DFT results

When Ti_Hf⁰ in TiHfSr2O6 (I4/m, no. 87) (40-atom supercell, referenced to the pure elements) is calculated with MACE-MPA-0 (machine-learned potential), the E_form is 1.3 eV. We ran DFT-LDA on I_Se (site 3 of 4) in NbTa3Se8 (P-6m2, no. 187) (12.5% I substitution) and found that its electronic DOS in a window of about ±0.4 eV centered on the Fermi energy is 0.438 states/eV per atom. We ran DFT (PBE) on a (001) slab of Cu3Ni2 (Immm, no. 71) (19.0 Å thick) and found that its electronic DOS in a window of about ±0.2 eV centered on the Fermi energy is 1.026 states/eV per atom and its maximum local spin moment is 0.387 Bohr magnetons. When F_i⁰ in TiWSe2Te2 (P-6m2, no. 187) (24-atom supercell, referenced to the pure elements) is calculated with DFT-LDA (remark: doubtful: it includes the strain energy of another functional's geometry), the E_form is -1.9 eV. We ran PET-OMat-S (machine-learned potential) on lutetium (P6_3/mmc, no. 194) and found that its V/N is 30 Å³/atom. Experiment gives it a volume of 29.50 Å³/atom (diffraction). When V_Fe⁰ in iron(III) bromide (R-3, no. 148) (32-site supercell, μ_Br at the Br-rich limit) is calculated with TPSS (remark: doubtful: it includes the strain energy of another functional's geometry), the E_form is 2.0 eV. We ran PBE+D3(BJ) on C2As2Te (P-3m1, no. 164) and found that its heat of formation is 0.8 eV/atom. We ran PW91 on a (010) slab of In3P2As (Imm2, no. 44) (18.9 Å thick) and found that its theoretical Eg is 0.7 eV. When AlInAsSb (P3m1, no. 156) is calculated with DFT-LDA (remark: doubtful), the electronic DOS in a window of about ±0.2 eV centered on the Fermi energy is 0.043 states/eV per atom. We ran rigid-ion Morse (force field) on Mg2SiO4 (Pbam) and found that its V/N is 9 Å³/atom. In the lab, Mg2SiO4 (Pnma) shows a volume of 10.37 Å³/atom (295 K, diffraction). When a (110) slab of Ni2CoSi6 (Immm, no. 71) (9.3 Å thick) is calculated with DFT (PBEsol), the average nearest-neighbor distance ⟨dNN⟩ is 2.286 Å, the film thickness (nucleus to nucleus) is 7.519 Å and the shortest interatomic distance d_min is 2.262 Å. We ran DFT (PBE) on cesium nickel chloride (P6_3/mmc, no. 194) and found that its ρ_calc is 3.505 g/cm3, its average nearest-neighbor distance ⟨dNN⟩ is 2.673 Å, its unit-cell parameter a is 7.363 Å, its unit cell dimension c is 6.013 Å and its mean bond length at the Cs site for 12-fold coordination is 3.754 Å. Measurements on it find a = 7.17, c = 5.94 Å (BaNiO3 type). When potarite (HgPd) (P4/mmm, no. 123) is calculated with DFT (r2SCAN), the electronic DOS in a window of about ±0.4 eV centered on the Fermi energy is 0.287 states/eV per atom. When V_Ta⁰ in MoTaSSe3 (P3m1, no. 156) (24-atom supercell, referenced to the pure elements) is calculated with DFT (PBEsol) (remark: doubtful: it includes the strain energy of another functional's geometry), the E_form is 3.8 eV. When V_Te⁰ (site 4 of 6) in Te11Se (P1, no. 1) (36-site supercell, μ_Te at the Te-rich limit) is calculated with MACE-MPA-0 (machine-learned potential) (remark: doubtful: it relaxed to a cell whose proportions differ from the given one's by over 8%), the E_form is 0.2 eV. When a neutral N-on-C antisite (site 1 of 2) in Nb4C3N (Fmm2) (24-atom cell, from the pure elements) is calculated with SCAN (remark: doubtful: it includes the strain energy of another functional's geometry), the E_form is -2.4 eV.